Computed values

When chalcopyrite zinc germanium arsenide (I-42d) is calculated with r2SCAN+rVV10, the cohesive energy is 3.18 eV per atom.
We ran DFT-r2SCAN on La4Cu6MnS10 (P-1) and found that its cohesive energy is 4.85 eV per atom.
We ran DFT-r2SCAN on rock-salt ytterbium monosulfide and found that its cohesive energy is 4.95 eV per atom. In experiments on it, the cohesive energy is 199.4 kcal/mol (mass spectrometry).
We ran DFT-r2SCAN on Cs<sub>5</sub>P<sub>5</sub>Se<sub>12</sub> (P-4) and found that its cohesive energy is 3.06 eV per atom.
We ran RPA on Rh<sub>2</sub>TiSn (I4/mmm) (r²SCAN-relaxed geometry) and found that its cohesive energy is 5.61 eV per atom.
When AgPd(IO<sub>3</sub>)<sub>3</sub> (P-1) is calculated with DFT-r2SCAN, the cohesive energy is 2.91 eV per atom.
When cotunnite-type calcium hydride (r²SCAN-relaxed geometry) is calculated with AFQMC, the cohesive energy is 2.81 eV per atom. As measured, it has a cohesive energy of 2.75 eV per atom.
When chromium(II) fluoride (P2<sub>1</sub>/c) is calculated with r2SCAN+rVV10, the cohesive energy is 4.55 eV per atom. In the lab, it shows a cohesive energy of 4.75 eV per atom (heats of formation).
When rutile-type cobalt(II) fluoride is calculated with DFT-r2SCAN, the cohesive energy is 4.41 eV per atom. Experiment gives it a cohesive energy of 4.37 eV per atom (heats of formation).
When α-magnesium hydride (P4<sub>2</sub>/mnm) is calculated with DFT-r2SCAN, the cohesive energy is 2.39 eV per atom. In the lab, MgH2 (P42/mnm) shows a cohesive energy of 658.3 kJ/mol (298 K).
We ran DFT-r2SCAN on potassium metasilicate (P2<sub>1</sub>/c) and found that its cohesive energy is 5.00 eV per atom.
We ran DFT-r2SCAN on SrHI<sub>3</sub>O<sub>9</sub> (P2<sub>1</sub>/c) and found that its cohesive energy is 3.31 eV per atom.
We ran DFT-r2SCAN on epsilon-Cu3Sn (Cmcm) and found that its cohesive energy is 3.71 eV per atom.
We ran RPA on orthorhombic barium iodide (structure relaxed with r2SCAN+rVV10) and found that its cohesive energy is 3.50 eV per atom. When BaI2 (Pnma) is measured, the cohesive energy is 3.55 eV per atom (heats of formation).
We ran DFT-r2SCAN on Heusler Ni<sub>2</sub>TiGa and found that its cohesive energy is 4.75 eV per atom.
We ran DFT-r2SCAN on potassium nonahydridorhenate (P-62m) and found that its cohesive energy is 2.85 eV per atom.
We ran DFT-r2SCAN on zinc-blende AlP (F-43m) and found that its cohesive energy is 4.23 eV per atom. In the lab, it shows a cohesive energy of 4.31 eV per atom (with the zero-point energy taken out).
When huntite-type gadolinium iron borate is calculated with r2SCAN+rVV10, the cohesive energy is 6.37 eV per atom.
When layered LiVO<sub>2</sub> is calculated with DFT-r2SCAN, the cohesive energy is 5.53 eV per atom.
When Ruddlesden-Popper strontium orthotitanate (I4/mmm) is calculated with DFT-r2SCAN, the cohesive energy is 6.15 eV per atom.
When Pd<sub>2</sub>Ga (Pnma) is calculated with r2SCAN+rVV10, the cohesive energy is 4.63 eV per atom.
When Ti<sub>2</sub>GaN (P6<sub>3</sub>/mmc) is calculated with r2SCAN+rVV10, the cohesive energy is 5.79 eV per atom.
We ran r2SCAN+rVV10 on cubic perovskite thallium manganese chloride (Pm-3m) and found that its cohesive energy is 3.47 eV per atom.
We ran DFT-r2SCAN on RDP (rubidium dihydrogen phosphate) (I-42d) and found that its cohesive energy is 4.47 eV per atom.